{"formula": "Co5Cu3", "sg": "P-6m2", "case": "ε_biax = -1.2% in the (0001) plane", "xc": "EAM (force field)", "average volume per atom [Å^3/atom]": 11.2}
{"formula": "Si4CGe3", "sg": "Pm", "case": "+2.4% [001] uniaxial strain", "xc": "PBE", "average volume per atom [Å^3/atom]": 19.2}
{"formula": "GeNbO3", "sg": "Amm2", "xc": "PBE", "average volume per atom [Å^3/atom]": 13.5}
{"formula": "PbZnSTe", "sg": "P4/mmm", "xc": "PET-MAD-S 1.6 (machine-learned potential)", "average volume per atom [Å^3/atom]": 25.9}
{"formula": "TaAlN2", "sg": "P-6", "xc": "MACE-MPA-0 (machine-learned potential)", "average volume per atom [Å^3/atom]": 10.7}
{"formula": "Ag2SnPbI6", "sg": "P4/m", "xc": "PET-OMAD-S (machine-learned potential)", "average volume per atom [Å^3/atom]": 40.1}
{"formula": "fluorite TiO2", "sg": "Fm-3m", "xc": "PBE", "average volume per atom [Å^3/atom]": 9.4, "experiment": "TiO2 (P42/mnm): volume = 10.39 Å³/atom (diffraction)"}
{"formula": "NaAlV3O8", "sg": "Cm", "xc": "PBE+U", "average volume per atom [Å^3/atom]": 10.9}